Within DFT-LDA, the ε-TiH₂ (101) surface (space group I4/mmm) (7.6 Å thick film) is found to have an electron work function of 4.45 eV.

A two-dimensional structure of BiSbI₆ (space group R3) (layer number N = 1) was studied in PBEsol+D3, where its ionization energy equals 6.32 eV.

A two-dimensional structure of AlBP₂ was studied in GGA-PBEsol, where its ionization energy equals 5.31 eV.

ordered Mg₀.₂₅Zn₀.₇₅O (space group Pm-3m) was studied in WC, where its heat of formation equals -1.88 eV atom⁻¹.

the HfSiC₂ (11-20) surface (space group R3m) (8.2 Å thick film) was studied in GGA-PBEsol, where its electron affinity (EA) equals 3.11 eV.

Within RPBE+D3, the WZ InP (10-10) surface (3.6 Å thick film) is found to have an ionization energy of 5.12 eV. When InP (phase not stated) is measured, the ionisation energy is 5.69 eV (photothreshold).

Within rVV10, the Nb_W (q = 0) defect (site 1 of 3) in NbW₃Se₈ (space group Pmm2) (24-atom supercell, referenced to the pure elements) is found to have a formation energy of -0.94 eV.

the WZ InAs (10-10) surface (11.2 Å thick film) was studied in GGA-PBEsol, where its electron affinity (EA) equals 4.30 eV. When InAs (F-43m) is measured, the electron affinity is 4.9 eV.

the LuIn₃ (111) surface (space group Pm-3m) (7.8 Å thick film) was studied in r²SCAN (remark: doubtful: it includes the strain energy of another functional's geometry), where its surface energy equals 0.73 J/m².

the SnPb₂Se₂Te (100) surface (space group Immm) (6.5 Å thick film) was studied in WC (remark: doubtful), where its electron work function equals 4.13 eV.

Within DFT-LDA, the V_Al (q = 0) defect in In₂AlP₂As (space group P-3m1) (24-atom supercell) is found to have a density of states N(E) averaged over approximately E_F ± 0.4 eV of 0.487 states/eV per atom.

Within HSE, the CsI (001) surface (space group Fm-3m) (7.6 Å thick film) is found to have an electron affinity (EA) of 1.24 eV. In experiments on CsI (Pm-3m), the electron affinity is 0.1 eV.

Within PBE0, Se substituting for Te in Na2Te (space group Pnma) (1 in 8) is found to have a theoretical widest DOS gap near the Fermi level E_F of 3.004 eV and a theoretical occupied-unoccupied gap of 3.004 eV.

the rutile-type SiO₂ (100) surface (12.6 Å thick film) was studied in HSE06@PBE, where its ionization energy equals 9.92 eV. Measurements on SiO2 (amorphous) find an ionisation energy of 9.4 eV.

The (001) surface of HfNF (space group P-1) (5.3 Å film) was studied in GGA-PBE, where its theoretical direct band gap equals 2.261 eV.

Mg₂ZnCd₅O₈ (space group Pm) was studied in MACE-MPA-0+D3(BJ) (machine-learned potential), where its bulk modulus K equals 104 GPa.

the In₂GaTe₂Se (11-20) surface (space group P3m1) (4.2 Å thick film) was studied in GGA-PBEsol, where its density of states N(E) averaged over approximately E_F ± 0.2 eV equals 0.277 states/eV per atom.

Within GGA-PBEsol, Hf substituting for W in TaWN2 (space group Pmm2) (under +1% of biaxial strain in the (010) plane ({11-20} on the underlying hexagonal axes), 25% Hf) is found to have a density of states N(E) averaged over approximately E_F ± 0.4 eV of 0.268 states/eV per atom.

Within HSE06@PBE, a two-dimensional structure of ordered AlSe₀.₅S₀.₅ (space group R3m) (2L) (remark: doubtful) is found to have an ionization energy of 6.35 eV.

The Mo_V defect in Zr₃VC₄ (space group Pm-3m) (1 in every 4 substituted) was studied in GGA-PBEsol, where its substitution energy E_sub equals 0.15 eV.

Within GGA-PBEsol, the In_Al (q = 0) defect in Cu₂InAlO₄ (space group P2/m) (32-atom supercell) is found to have a theoretical widest DOS gap near the Fermi level E_F of 0.956 eV and a theoretical occupied-unoccupied gap of 0.956 eV.

A two-dimensional structure of Hf₂P₃I₃ (space group Pm) (layer number N = 1) was studied in PBE+D3(BJ), where its heat of formation equals -0.48 eV atom⁻¹.

Within GGA-PBE, the Ge_P defect (site 3 of 6) in ordered Ta₀.₅Nb₀.₅P (space group Imm2) (16.7% Ge doping) is found to have an a-axis lattice constant of 3.379 Å, a cell parameter along the b axis of 3.340 Å, a unit cell dimension c of 34.63 Å, an average distance from the dopant site to its 6 nearest neighbors of 2.624 Å and an atomic volume change ΔΩ/Ω_0 of 2.086 %.

Within GGA-PBE, the Ta_Hf defect in HfO₂ (space group P4₂/nmc) (1 in every 8 substituted) (remark: doubtful) is found to have an average distance from the dopant site to its 4 nearest neighbors of 2.015 Å.